Computed values

[HSE06+D3] CS14 (space group R-3m): cell parameter a = 11.05 Å, c-axis length = 11.88 Å, ρ_calc = 1.829 g cm⁻³, average nearest-neighbor distance = 1.939 Å, shortest bond length from C to its first coordination sphere = 1.542 Å, distance from carbon to the furthest atom in its first coordination sphere = 1.542 Å; vs measured: a = 10.668, c = 11.551 Å (diffraction)
[vdW-DF2] monoclinic ScMnTiSi2 (space group C2/m, no. 12): DOS within ~0.2 eV of E_F = 0.823 states/eV per atom